[PBEsol] FeRhPtAl [#47], uniaxial strain ∥ [010]: +2%: V/N = 13.6 Å^3/atom
[PBE] ZnTlInO4 [#160]: elastic constant C44 = 39.35 GPa, Poisson's ratio from the Hill-averaged bulk and shear moduli = 0.370, longitudinal sound speed in the polycrystalline material = 4.737 km s⁻¹, transverse sound velocity v_t of the polycrystalline aggregate = 2.150 km s⁻¹, Θ_D (elastic) = 298.2 K
[SevenNet-l3i5 (machine-learned potential)] Ag3Ni2In [#187]: V/N = 16.5 Å^3/atom
[SevenNet-l3i5 (machine-learned potential)] strontium hafnate (SrHfO3) [#160], external pressure of 20 GPa (remark: without LO-TO splitting): top zone-centre optical mode = 701 cm^-1
[PBE] Li4Au2GePb [#160]: V/N = 17.1 Å^3/atom
[PBEsol] ZrMoO4 [#4]: V/N = 10.9 Å^3/atom
[PET-MAD-S 1.6 (machine-learned potential)] matlockite-type CaFI [P4/nmm]: formation enthalpy = -3.16 eV/atom
[PET-OMat-S (machine-learned potential)] Co2MoVSb4 [P-6m2]: formation enthalpy = 0.03 eV/atom
[PBE] TaNb2CN2 [Imm2], +1% biaxial strain in the (010) plane: electronic DOS in a window of about ±0.2 eV centered on the Fermi energy = 0.300 states/eV per atom, elastic strain energy = 3.971 meV/atom, avg. in-plane stress (+ = tension) = 5.761 GPa
[rev-vdW-DF2] FeZnTe2 [#115], +3.6% equibiaxial strain in (001), other strain components zero: nearest-neighbor distance averaged over all atoms = 2.677 Å, minimum distance from Te to its nearest neighbors = 2.677 Å, largest Te–ligand distance in the first coordination shell = 2.677 Å
[GFN1-xTB (tight binding)] Ge5C3 [#215] (remark: without LO-TO splitting): top zone-centre optical mode = 513 cm^-1
[r2SCAN] In2TeS [#46], uniaxial strain ∥ [100]: +2%: unit-cell parameter a = 6.988 Å, lattice parameter b = 8.319 Å, c-axis lattice parameter = 8.292 Å, density = 5.364 g cm⁻³, nearest-neighbor distance averaged over all atoms = 2.834 Å, minimum distance from S to its nearest neighbors = 2.505 Å
[MACE-MPA-0 (machine-learned potential)] Pb2TiSnO6 [#99]: elastic constant C11 = 223.3 GPa, elastic constant C12 = 62.78 GPa, elastic constant C13 = 67.89 GPa, elastic constant C33 = 70.46 GPa, elastic constant C44 = -41.89 GPa
[PBEsol] 4H-silicon, +1% biaxial strain parallel to (11-20): theoretical energy gap = 0.37 eV [observed: unstrained Si (phase not stated): band gap 1.12 eV (near room temperature)]
[PET-OMat-S (machine-learned potential)] SnGeN2 [#122]: V/N = 14.8 Å^3/atom
[PBEsol] Sc3AlN4 [#47], +1.5% biaxial strain parallel to (100): theoretical energy gap = 0.21 eV
[GW (G₀W₀@PBEsol)] wurtzite beryllium oxide [#186], +1% biaxial strain parallel to (0001): theoretical smallest direct gap = 10.13 eV [observed: unstrained BeO (wurtzite, P63mc): band gap 10.6 eV]
[PBEsol] NaAgFBr [#160] (remark: doubtful): total (electronic + ionic) dielectric constant = 11.4
[PBE+D3(BJ)] BiSbSTe2 [#160]: V/N = 29.6 Å^3/atom
[GFN1-xTB (tight binding)] SnSi2 [#156]: V/N = 25.2 Å^3/atom
[PBE] gallium monoxide (GaO) [#160]: density = 4.967 g cm⁻³, nearest-neighbor distance averaged over all atoms = 2.103 Å, unit-cell parameter a = 3.433 Å, c-axis lattice parameter = 8.425 Å, average of the 4 shortest interatomic distances from the Ga site = 2.103 Å
[MS2] D019 Fe3Sn, alternating spin-up and spin-down (0001) planes: net magnetic moment μ = 0.00 μB per atom [observed: Fe3Sn (P63/mmc): saturation moment per atom 1.7 μB (single crystal, 2 K, SQUID magnetometry)]
[PBEsol] rock-salt TlBr [Fm-3m], on the lattice of TlI: nearest-neighbor distance averaged over all atoms = 3.436 Å, average of the 6 shortest interatomic distances from the Br site = 3.436 Å
[optB88-vdW] GaSc3O6 [#146], -0.5% biaxial strain parallel to (0001): theoretical smallest direct gap = 4.371 eV
[PET-OMat-S (machine-learned potential)] Hf2Zr4CB5 [#156], uniaxial strain ∥ [0001]: -2%: elastic strain energy = 2.204 meV/atom, uniaxial stress (+ tensile, − compressive) = -2.456 GPa
[HSE06@PBE] CdSn3O4 [P4mm]: theoretical energy gap = 0.93 eV
[PBEsol] GeSi2O6 [#5], +1.6% equibiaxial strain in (100), other strain components zero: nearest-neighbor distance averaged over all atoms = 1.640 Å, minimum distance from Ge to its nearest neighbors = 1.741 Å, largest Ge–ligand distance in the first coordination shell = 1.744 Å
[PBE] SnSrTi2O6 [#38]: V/N = 13.9 Å^3/atom
[PBE] Zn2HgSTe2 [#156]: softest optical mode frequency at q = 0 (negative if unstable) = 23.04 cm^-1
[LDA] W3AlC2 [P63/mmc], +2.25% biaxial strain in the (0001) plane: electronic DOS in a window of about ±0.4 eV centered on the Fermi energy = 0.603 states/eV per atom, avg. in-plane stress (+ = tension) = 9.645 GPa
[PBEsol] Al8P3As5 [#6], under uniaxial strain of -3.6% in the [001] direction, other dimensions fixed (remark: doubtful): average electronic part of the relative permittivity = 8.972, mean long-wavelength refractive index = 2.995
[LDA] BiNiO3 [P4mm] (remark: doubtful: it includes the strain energy of another functional's geometry): formation enthalpy = -1.07 eV/atom